LDA gives graphite (C) (P63/mmc) ((0001) plane strained biaxially by +1%) a volume of 8.8 Å³/atom. Experiment gives unstrained C (P63/mmc) a volume of 8.82 Å³/atom (diffraction). LAK gives PdNi3Ge2Si2 (Pm) (at 2.5 GPa) a density of states within about 0.2 eV of the Fermi level of 0.254 states/eV per atom. HSE06@PBE gives ZrCdY2O6 (P21/c) a calculated smallest direct gap of 3.450 eV. PBEsol gives Ba2InNbO6 (P4/mmm) (+3% biaxial strain in the (001) plane, other dimensions held) a lowest optical phonon at the zone centre (negative if imaginary) of -305.2 cm⁻¹. PBEsol gives TiMoRu2 (P4/mmm) a lattice constant a of 2.952 Å, a lattice constant c of 6.543 Å, a density of 10.07 g/cm³ and a mean distance to the nearest neighbour of 2.620 Å. PBE predicts that NiCo2Ge2Si (P3m1) has a density of states within about 0.2 eV of the Fermi level of 0.550 states/eV per atom. PBEsol gives RuO2 (I41/amd) a density of states within about 0.2 eV of the Fermi level of 0.678 states/eV per atom. PBEsol predicts that ZnSiN2 (R3m) has a lattice constant a of 3.058 Å, a lattice constant c of 15.49 Å, a density of 4.822 g/cm³, a mean distance to the nearest neighbour of 1.779 Å, a shortest distance from N to its first shell of neighbours of 1.654 Å and a longest distance from N to its first shell of neighbours of 2.093 Å. rev-vdW-DF2 predicts that Zr4S2SeTe5 (Pm) has an energy of formation of -1.02 eV/atom. PBE predicts that C54 TiSi2 (Fddd) (-1.5% uniaxial strain parallel to [100]) has a longest distance from Ti to its first shell of neighbours of 2.792 Å and a mean transverse strain of 0.224 %. Stillinger-Weber (force field) gives ordered Hg0.5Zn0.5Se (P3m1) (-1.2% uniaxial strain parallel to [1-100]) a volume of 25.2 Å³/atom. GFN1-xTB (tight binding) predicts that SnGe3 (R3m) (-1% biaxial strain in the (0001) plane) has a volume of 25.9 Å³/atom. PBE gives TiAl2PbO6 (I-42m) (under an applied pressure of 15 GPa) a volume of 9.6 Å³/atom. PET-OMat-S (machine-learned potential) gives ordered W0.75Mo0.25 (P2/m) (shear strain of +1.5% between the [001] and [010] directions) an energy relative to the unstrained cell of 1.477 meV/atom and a shear stress of 1.968 GPa. LDA predicts that AlBNAs (P-6m2) has a mean electron mass of 0.15 m_e. PBE predicts that In4PAs3 (Amm2) has an energy of formation of -0.24 eV/atom. PBE gives WSeTe (P-3m1) (P-3m1-type order, 25% pairs of dissimilar atoms) (remark: doubtful: it includes the strain energy of another functional's geometry) an energy relative to the P63mc order of 3.930 meV/atom. mBJ predicts that GeSi3 (P2/m) has a calculated band gap of 1.14 eV. LAK predicts that Ge7Se6Te (C2/m) has a hole mass (harmonic mean over directions) of 0.069 m_e. r2SCAN+D3(BJ) predicts that Mo3WS6Se2 (Cm) has a calculated band gap of 0.92 eV. PBEsol predicts that Ga3Fe3N4Cl4 (Imm2) has a lattice constant a of 6.396 Å, a lattice constant b of 6.478 Å, a lattice constant c of 9.733 Å, a density of 4.731 g/cm³, a mean distance to the nearest neighbour of 2.038 Å and a shortest distance from N to its first shell of neighbours of 1.884 Å. PBE predicts that CdMgSTe (R3m) (+1% biaxial strain in the (10-10) plane) has a lattice constant a of 4.330 Å, a lattice constant c of 21.78 Å, a density of 4.135 g/cm³, a mean distance to the nearest neighbour of 2.632 Å, a shortest distance from S to its first shell of neighbours of 2.574 Å and a longest distance from S to its first shell of neighbours of 2.591 Å. HSE06@PBE predicts that AlLa5O9 (R3) has a calculated band gap of 5.97 eV. PW91 gives an atomically thin sheet of NbCrSe4 (strained -1.2% along both in-plane axes) (remark: doubtful: the cell's symmetry or starting geometry may have kept it from a lower structure) a net moment of 0.42 μB/atom.